Simulation summary

Calculations on Ga7As2P2Sb3 (P1) with DFT (PBEsol) (remark: doubtful: the gap is so narrow that the bands may be inverted) yield a mean electron effective mass of 0.02 electron masses.
Calculations on the (010) face of FeAsS (iron arsenide sulfide) (P21/c) (slab thickness = 5.6 Å) with DFT-LDA (remark: doubtful) yield an electron affinity of 4.91 eV.
With DFT-LDA, we obtain for a free-standing 2D crystal of GeSb2Te4 (GST-124) (R3m) (2L) (remark: doubtful) a work function of 4.49 eV.
With PBEsol+D3, we obtain for Ga2TeSe (P-6m2) a calculated band gap of 0.00 eV. Measurements on GaTe0.5Se0.5 (alloy, monoclinic, C2/m) find a band gap of 1.8 eV (nanostructure, photoluminescence).
With HSE06 hybrid DFT, we obtain for the neutral lithium vacancy (10-fold site) in Li2Zn2PAs (R3m) (in-plane biaxial strain of +1.2%, (0001) orientation (pseudocubic {111}), 24-atom simulation cell) a calculated widest gap near the Fermi level of 1.572 eV and a calculated gap between filled and empty levels of 0.000 eV.
Calculations on the (010) face of scandium aluminum gallium nitride Sc4AlGaN6 (C2/m) (slab thickness = 9.2 Å) with r2SCAN meta-GGA yield a surface energy of 2.74 J/m².
Calculations on the (110) surface of gamma-TiCu (P4/nmm) (8.8 Å film) with r2SCAN meta-GGA yield a calculated band gap of 0.00 eV.
Calculations on ordered Hf0.5Ti0.5N (P-6m2) with DFT (PBEsol) yield an elastic constant C13 of 131.7 GPa, an elastic constant C33 of 610.4 GPa, an elastic constant C44 of 110.3 GPa, a Poisson's ratio (Hill average) of 0.261, a longitudinal speed of sound in a polycrystal of 6.982 km/s and a transverse speed of sound in a polycrystal of 3.971 km/s.